r2SCAN meta-GGA predicts that monoclinic Sm2ReMnB4 (P21/m, no. 11) has a formation energy from the elements of -0.4 eV per atom.
Experimentally, ScNi5 (P6/mmm) has a volume of 12.34 Å³/atom (diffraction). r2SCAN meta-GGA gives cubic ScNi5 (F-43m, no. 216) an atomic volume of 12 Å³ per atom.
r²SCAN+U+rVV10 gives monoclinic TlTiCl3 (C2/m, no. 12) a maximum local moment m_max of 1.48 μB, a net magnetization of 0.00 T and an energy of the lowest non-ferromagnetic order relative to the ferromagnetic state of -90 meV per magnetic atom.
r2SCAN meta-GGA predicts that monoclinic KNbMoO6 (Cm, no. 8) has an atomic volume of 14 Å³ per atom.
r2SCAN meta-GGA gives cubic Rb2LiGaF6 (Fm-3m, no. 225) a volumetric mass density of 4.43 g/cm3, a formation energy with respect to competing phases of 10 meV atom⁻¹ and a cohesive energy per atom of 4.21 eV per atom.
When RbGd2CuS4 (Cmcm) is measured, the volume is 23.69 Å³/atom (153 K, diffraction). GGA-PBE predicts that orthorhombic RbGd2CuS4 (Cmcm, no. 63) has an atomic volume of 24 Å³ per atom.
r2SCAN meta-GGA gives tetragonal Ca12Ni2Pb3 (I4/mmm, no. 139) a formation energy from the elements of -0.4 eV per atom.
r2SCAN meta-GGA predicts that NaFeGaF6 (P42nm) (remark: the magnetic order is undecided) has a magnetic moment of 0.4 Bohr magnetons per atom.